DFT results

SiO2 (I4_1/amd), +1% uniaxial strain along [100], other dimensions held | r2SCAN | mean high-frequency relative permittivity: 1.817 | orientationally averaged refractive index in the long-wavelength limit: 1.348; vs measured: unstrained SiO2 (amorphous): refractive index 1.458 (fibre core); unstrained SiO2 (α-quartz, P3121): electronic permittivity 2.4
anti-CdCl2-type Cs2O (R-3m), +1.5% biaxial strain in the (0001) plane | LDA | mean high-frequency relative permittivity: 4.694 | orientationally averaged refractive index in the long-wavelength limit: 2.166 | lowest Γ-point phonon frequency excluding acoustic modes (imaginary reported as negative): 54.25 cm-1
PbZn3Se2Te2 (Pmm2) | PBEsol (remark: doubtful) | mean high-frequency relative permittivity: 9.284 | orientationally averaged refractive index in the long-wavelength limit: 3.047
willemite-II Si3N4, +1.5% biaxial strain in the (001) plane | LDA | mean high-frequency relative permittivity: 4.738 | orientationally averaged refractive index in the long-wavelength limit: 2.177 | signed birefringence (n_ε − n_ω): -0.013; vs measured: unstrained Si3N4 (P63/m): electronic permittivity 4; unstrained Si3N4 (amorphous): refractive index 1.99 (293 K)
InScAl2N4 (P3m1) | AK13 | mean high-frequency relative permittivity: 5.165 | orientationally averaged refractive index in the long-wavelength limit: 2.273
SrTe3 (P-421m) | GAM (remark: doubtful) | mean high-frequency relative permittivity: 11.04 | orientationally averaged refractive index in the long-wavelength limit: 3.323
RbScO2 (R-3m) | LDA | mean high-frequency relative permittivity: 4.107 | orientationally averaged refractive index in the long-wavelength limit: 2.026 | signed birefringence (n_ε − n_ω): -0.139
TlBa2SbO6 (R-3) | r2SCAN (remark: doubtful) | mean high-frequency relative permittivity: 5.303 | orientationally averaged refractive index in the long-wavelength limit: 2.303
Li3N (P6/mmm), +2.4% biaxial strain in the (0001) plane, other dimensions held | LDA | mean high-frequency relative permittivity: 5.760 | orientationally averaged refractive index in the long-wavelength limit: 2.400; vs measured: unstrained Li3N (P6/mmm): refractive index 2.12 (at 589 nm, only one index listed)
Mn4Si7 (P-4c2), +1.6% uniaxial strain along [001] | r2SCAN (remark: doubtful) | mean high-frequency relative permittivity: 25.74 | orientationally averaged refractive index in the long-wavelength limit: 5.074
cubic TiSnO3, started as Pmmm | PBEsol (remark: doubtful) | mean high-frequency relative permittivity: 9.558 | orientationally averaged refractive index in the long-wavelength limit: 3.092
ordered TlCd0.5Zn0.5F3 (Fm-3m) | HLE16 | mean high-frequency relative permittivity: 2.523 | orientationally averaged refractive index in the long-wavelength limit: 1.588 | signed birefringence (n_ε − n_ω): 0.000